Simulation summary

Task: estimate the DFT (r2SCAN) result for Mn2FeNi9 in P-3m1, No. 164.
Answer: magnetization M 1.37 μ_B/atom

Task: estimate the r2SCAN+rVV10 result for Sb2F5 in C2.
Answer: mean atomic volume 16.2 A^3/atom

Task: estimate the r2SCAN+rVV10 result for Be4SnS4 in P-3m1, No. 164.
Answer: magnetization M 0.00 μ_B/atom

Task: estimate the G0W0 with the Bethe-Salpeter equation (from r2SCAN) result for Zn4B6O13 in I-43m, No. 217.
Answer: lowest direct exciton energy (G0W0+BSE) 6.00 eV and calculated excitonic binding energy entering the optical bandgap 0.75 eV

Task: estimate the DFT (r2SCAN) result for the Ti4MnGaAl2 (1 0 0) surface in P4/mmm, No. 123.
Answer: surface energy per unit area 1.94 J/m2

Task: estimate the PET-MAD, harmonic, on a structure that the potential relaxed and DFT didn't result for Ca3Zr4As3 in Cmcm, No. 63.
Answer: minimum optical mode frequency at Γ from a machine-learning force field (MLFF, imaginary modes negative) 35 cm⁻¹, ML-potential frequency of the top Gamma-point phonon excluding the LO shift 245 cm⁻¹, lowest phonon frequency at cell-doubling wavevectors from a machine-learning potential (negative if imaginary) 18 cm⁻¹, MLIP minimum phonon frequency ω_min (negative if imaginary, otherwise 0) 0 cm⁻¹, maximum phonon frequency (machine-learning potential) 245 cm⁻¹ and average phonon frequency from a machine-learning interatomic potential 152 cm⁻¹

Task: estimate the DD-RSH-CAM with spin-orbit coupling result for MgSe in I-43m.
Answer: calculated band gap 4.99 eV
When MgSe (zincblende, F-43m) is measured, the band gap is 4.0 eV.

Q: What does r2SCAN+rVV10 give for Sn2SbO6 in P4_2/mnm, No. 136?
A: The D_calc is 6.72 g cm⁻³, the formation energy ΔEcp relative to the most competing phases is 110 meV/atom, the crystal binding energy relative to isolated atoms is 4.70 eV per atom and the D(EF) is 0.23 per eV per atom.

Task: estimate the DFT (r2SCAN) result for BiCrGeO5 in Pbam, No. 55.
Answer: E_form -1.88 eV per atom

Q: What does hybrid DFT (HSE06) give for MgRu2O6 in P-31m, No. 162 (remark: the magnetic order is undecided)?
A: The largest site-resolved magnetic moment is 1.59 Bohr magnetons and the magnetisation μ0M is 0.00 T.

Task: estimate the r2SCAN+rVV10 result for Ag2InSbO6 in Cccm, No. 66.
Answer: D_calc 7.11 g cm⁻³, formation energy ΔEcp relative to the most competing phases 79 meV/atom, crystal binding energy relative to isolated atoms 3.96 eV per atom and D(EF) 0.38 per eV per atom

Q: What does HSE06+D3 give for FeCN3H6S2 in C2/c, No. 15?
A: The magnetization M is 0.00 μ_B/atom.

Task: estimate the DFT (r2SCAN) result for BaIr2O6 in P-31m, No. 162.
Answer: D_calc 7.55 g cm⁻³, formation energy ΔEcp relative to the most competing phases 21 meV/atom and crystal binding energy relative to isolated atoms 5.11 eV per atom

Q: What does DFT (r2SCAN) give for Fe2Al5Ge3 in P1, No. 1?
A: The mean atomic volume is 15.4 A^3/atom.

Q: What does hybrid DFT (HSE06) give for CsCuS in Cmcm, No. 63?
A: The calculated band gap is 2.62 eV.

Task: estimate the r2SCAN+rVV10 result for ilmenite-type silver metaantimonate.
Answer: calculated band gap 0.59 eV
Experimentally, it has a band gap of 2.5 eV (ilmenite, ceramic, 300 K, spectroscopic ellipsometry).

Q: What does DFT (r2SCAN) give for ScB2C2 in Pbam, No. 55?
A: The E_form is -0.54 eV per atom.

Q: What does DFT (r2SCAN) give for SrCaMoTe4 in P2/m, No. 10?
A: The formation energy ΔEcp relative to the most competing phases is 55 meV/atom and the crystal binding energy relative to isolated atoms is 3.86 eV per atom.

Task: estimate the the RPA on formation and cohesion (on r2SCAN's orbitals) result for wurtzite-derived Mg2SbN3 in Cmc2_1, No. 36.
Answer: ACFDT-RPA formation energy -0.50 eV per atom and cohesive energy in the random-phase approximation 3.79 eV per atom

Q: What does DFT (r2SCAN) give for Zr2WN4 in P6_3/m, No. 176?
A: The E_form is -1.32 eV per atom.

Q: What does hybrid DFT (HSE06) give for Al6TeO12 in R-3?
A: The mean atomic volume is 8.8 A^3/atom.

Task: estimate the DFT (r2SCAN) result for Co2Pd14S7 in P-43m.
Answer: E_form -0.30 eV per atom

Q: What does DFT (r2SCAN) give for CoNiPd2Cu in I4mm, No. 107?
A: The magnetization M is 0.63 μ_B/atom.

Q: What does r2SCAN+rVV10 give for Si2Sb3 in P-3m1, No. 164?
A: The D_calc is 4.75 g cm⁻³, the formation energy ΔEcp relative to the most competing phases is 127 meV/atom, the crystal binding energy relative to isolated atoms is 3.48 eV per atom and the D(EF) is 0.04 per eV per atom.